Computed values

Q: What does PBEsol give for CaSiF6 (R-3)?
A: The calculated lowest direct bandgap is 7.684 eV.

Q: What does r2SCAN give for RhBiSe (P213) (at 1.5 GPa)?
A: The calculated lowest direct bandgap is 0.815 eV.

Q: What does HSE06@PBE give for MgAlInS2Te2 (C2)?
A: The calculated lowest direct bandgap is 2.247 eV.

Task: estimate the HSEsol result for C7H8N4Te (P2_1) (at 3 GPa).
Answer: calculated lowest direct bandgap 1.881 eV

Task: estimate the rVV10+U result for Li2UO4 (I4/mmm).
Answer: calculated lowest direct bandgap 3.003 eV

Task: estimate the HSE06 result for Sn3PtS7Te (R3m).
Answer: calculated lowest direct bandgap 1.093 eV

Task: estimate the LAK result for InSiO3 (P-31m) (on the lattice of InGeO3).
Answer: calculated lowest direct bandgap 1.912 eV

Q: What does mBEEF give for KInSe2 (R-3m) (on the lattice of AgInSe2)?
A: The calculated lowest direct bandgap is 2.549 eV.
Experiment gives KInSe2 (C2/c) a band gap of 2.71 eV (film, UV/visible spectroscopy).

Task: estimate the HSE06 result for ordered Ba0.25Sr0.5Ca0.25Hf0.5Ti0.5O3 (R3m).
Answer: calculated lowest direct bandgap 4.054 eV

Q: What does r2SCANh give for SrSiF6 (R-3)?
A: The calculated lowest direct bandgap is 9.055 eV.

Q: What does HSE06 give for YInTi2O7 (Imma)?
A: The calculated lowest direct bandgap is 3.128 eV.

Q: What does r2SCAN give for Li2BaSiO4 (I-42m) (on the lattice of Li2BaGeO4)?
A: The calculated lowest direct bandgap is 5.296 eV.